DFT results

compound & symmetry & case & observed & theory & remark & result \\
\hline
YLuV$_2$O$_8$ & I-4m2 & - & - & PBE & - & static relative permittivity 12.7 \\
FePtPdNi & Pmmm & - & - & PET-OMat-S (machine-learned potential) & - & ΔE$_f$ -0.15 eV per atom \\
SnSSe & P3m1 & sheet, 3 layers & - & r2SCAN+rVV10 & doubtful & ionization energy 6.17 eV \\
ordered In$_{0.75}$Ga$_{0.25}$As$_{0.5}$Sb$_{0.5}$ & Pm & point defect V$_{In}^{0}$ (site 2 of 3), 32-atom cell, from the pure elements & - & MACE-MPA-0 (machine-learned potential) & - & defect formation enthalpy ΔH$_f$ 1.14 eV \\
GeSb$_2$Se$_2$Te$_2$ & R3m & two-dimensional (2D) nanosheet, 1 layer & - & rev-vdW-DF2 & doubtful & ionization energy 5.26 eV \\
niobium disilicide & P3$_1$12 & vanadium substituting for Nb, 1 in 9 & - & PBEsol & - & lattice parameter a 4.748 Å; c-axis length 6.545 Å; average of the 10 shortest interatomic distances from the doping site 2.639 Å; ΔV/V (per-atom volumes) -1.332 % \\
ordered In$_{0.6}$Al$_{0.4}$P$_{0.8}$As$_{0.2}$ & Cm & point defect Hg$_{In}$ (site 2 of 3), 1 in 9 & - & PBEsol & - & substitution energy 1.31 eV \\
ordered WSe$_{0.25}$S$_{1.75}$ & - & two-dimensional (2D) nanosheet & - & HSE06@PBE & doubtful & ionization energy 5.95 eV \\
aluminum(III) oxide & - & (0001) slab, about 9 Å thick, with Sc for the outermost Al & - & PBEsol & - & ionization energy 2.92 eV \\
InGa$_3$Al$_2$As$_5$N & Cm & - & - & PBE & - & mean bond length at the N site for 4-fold coordination 2.131 Å; mean bond length at the As site for 4-fold coordination 2.509 Å \\
ordered Hf$_{0.5}$Ti$_{0.5}$IrSi$_2$ & Pm & point defect Co$_{Ir}$ (site 1 of 2), 1 in 8 & - & PET-OMat-S (machine-learned potential) & - & substitution energy 0.64 eV \\
YZnAsO & P4/nmm & (100) face, 5.9 Å film & bulk YZnAsO (P4/nmm): band gap 1.9 eV (optical) & LDA & - & calculated energy gap 0.27 eV \\
Pb$_3$Bi$_2$Sb$_4$Te$_{12}$ & - & two-dimensional (2D) nanosheet & - & LAK & - & average electron effective mass 0.12 m_0 \\
wurtzite gallium monophosphide & - & (10-10) face, 10.1 Å film & GaP (F-43m): electron affinity 3.7 eV & HSE06@PBE & - & electron affinity χ 3.48 eV \\
LiBiCl$_4$ & C2/m & two-dimensional (2D) nanosheet, 2 layers & - & r2SCAN+rVV10 & - & calculated smallest valence-to-conduction band gap at the same k-point 3.496 eV \\
chalcopyrite silver aluminium diselenide & - & - & volume 23.83 Å³/atom (diffraction) & LDA & - & volume per atom 23.5 Å³ per atom \\